* GaCdAsS (R3m), biaxially strained by -1% in the (0001) plane: r2SCAN meta-GGA strain energy E_s 2.230 meV atom⁻¹, mean in-plane normal stress in the tension-positive convention -1.355 GPa
* Ba2SrCa (P4mm): DFT (PBEsol) mean atomic volume 52 Å³ per atom
* CaSe₃ (Pc): r2SCAN meta-GGA speed of sound (shear waves, polycrystal) 1.962 km/s, Debye temperature Θ_D from the average sound velocity 219.6 K
* Ag3Zn2Al (Cmmm): HSE03 (remark: without LO-TO splitting) ω_max(Γ) 229 1/cm
* B₄PAsSb₂ (I4̄2m), biaxially strained by +3% in the (001) plane: DFT (PBEsol) strain energy E_s 20.89 meV atom⁻¹, mean in-plane normal stress in the tension-positive convention 7.085 GPa
* ZnCdMg₂O₄ (Pmmm): vdW-DF-cx calculated energy gap 0.9 eV
* YBrCl2 (P1): PET-OMAD-S+D3(BJ) (machine-learned potential) mean atomic volume 29 Å³ per atom
* SnMg₄GeO₈ (F4̄3m): r2SCAN meta-GGA effective mass of electrons 0.33 m_e
* Ag₃CsSe₂ (P3̄m1): r2SCAN meta-GGA hole effective mass (harmonic mean over directions) 0.601 m_e
* Ca₂N₂S (C2/c): OFR2 (remark: doubtful: it includes the strain energy of another functional's geometry) ΔE_f -1.3 eV/atom
* HgCa₂I₄ (R3̄m): DD-r2SCANH calculated energy gap 5.0 eV
* Al₅CoZr (P4/mmm): PBEsol+DMFT largest long-lived d-shell local moment in the paramagnetic state 0.045 μ_B, largest equal-time local magnetic moment of any d shell 1.300 μ_B, mass enhancement factor 1.075
* CoAuNa₂O₄ (Pm): r2SCAN meta-GGA ΔE_f -1.2 eV/atom
* CdI2-type SiS2 (P-3m1): optB88-vdW calculated lowest direct band-gap energy E_dir 1.962 eV
* Ca₃SrGe₄ (Cm), uniaxially strained by -1% along [100]: HSE12s calculated energy gap 0.0 eV
* Mg2Cd5STe6 (R3m), +2.4% biaxial strain in the (0001) plane, other dimensions held: PET-MAD-S 1.6 (machine-learned potential) wavenumber of the lowest-lying optical phonon at the Brillouin zone centre (negative if imaginary) 16.19 1/cm
* BiSb₃S₄Te₂ (Cm), uniaxially strained by +1% along [010]: r2SCAN+D3(BJ) strain energy E_s 0.648 meV atom⁻¹, longitudinal stress in uniaxial tension (+) or compression (−) 0.732 GPa
* Mo3TiC2Ge2 (P3m1): r2SCAN+SOC ΔE_f -0.3 eV/atom
* TaZrTiSe₆ (P3m1), biaxially strained by +1.5% in the (0001) plane: HSE06 hybrid DFT calculated energy gap 0.0 eV
* AlInPAs (Pmm2): DFT (PBEsol) mean atomic volume 24 Å³ per atom
* 2H-WS2 (P63/mmc), -1% biaxial strain in the (0001) plane: rev-vdW-DF2 wavenumber of the lowest-lying optical phonon at the Brillouin zone centre (negative if imaginary) 26.85 1/cm, average κ_L at 300 K 134.9 W/mK, κ_lat ⊥ c at 300 K 200.8 W/mK, c-axis lattice thermal conductivity at 300 K 3.154 W/mK, average lattice thermal conductivity of the isotopically pure crystal at 300 K 189.7 W/mK [measured: unstrained WS2 (P63/mmc): thermal conductivity 53 W/(m K) (bilayer), thermal conductivity 124 W/(m K) (in the basal plane, 295 K), thermal conductivity 2.9 W/(m K) (along c, 295 K, frequency-domain thermoreflectance)]
* Al₃InAs₂Sb₂ (R3m), under 6 GPa pressure: r2SCAN meta-GGA wavenumber of the lowest-lying optical phonon at the Brillouin zone centre (negative if imaginary) 38.34 1/cm
* Ta5Mo (P2/m): BEEF-vdW density of states within about 0.4 eV of the Fermi energy 1.162 states/eV per atom
* Al₂In₂P₃Sb (R3m), biaxially strained by +2% in the (112̄0) plane: HISS calculated lowest direct band-gap energy E_dir 1.246 eV, strain energy E_s 9.453 meV atom⁻¹, mean in-plane normal stress in the tension-positive convention 2.999 GPa
* TaScP₂ (R3̄m): DFT (PBEsol) compression modulus 146 GPa
* Cs2NaLiSe2 (P-4m2): HSE06 hybrid DFT (remark: doubtful: it includes the strain energy of another functional's geometry) enthalpy of mixing ΔH_mix from the P4/nmm end members CsNaSe and CsLiSe 21.93 meV atom⁻¹
* PtYP₂ (I4̄m2): HSE06 hybrid DFT Debye temperature Θ_D from the average sound velocity 378.9 K
* Sn₄NiPd (R3̄m): PET-OMat-S (machine-learned potential) c44 17.46 GPa, ν_H 0.439, aggregate compressional wave velocity V_P 3.295 km/s, speed of sound (shear waves, polycrystal) 1.084 km/s, Debye temperature Θ_D from the average sound velocity 130.7 K
* Zn₂AuLa₃ (P4/mmm): DFT-LDA mean atomic volume 24 Å³ per atom
* ZnIr₂Sr (R3̄m): r2SCAN meta-GGA density of states within about 0.2 eV of the Fermi energy 0.758 states/eV per atom, mean Fermi speed 2.738 10⁵ m/s, Drude ħω_p (ab-plane component) 3.105 eV, bare c-axis plasma frequency ω_p,c 1.040 eV, product of resistivity and electron mean free path, averaged over directions 21.88 10⁻¹⁶ Ω m², basal-plane resistivity scaling figure of merit (ρ_0λ) 15.02 10⁻¹⁶ Ω m²
* ScCuOS (P4/nmm), at 5 GPa: r2SCAN meta-GGA (remark: without LO-TO splitting) ω_max(Γ) 614 1/cm
* CeNaS₂ (R3̄m): PET-OMat-S (machine-learned potential) mean atomic volume 25 Å³ per atom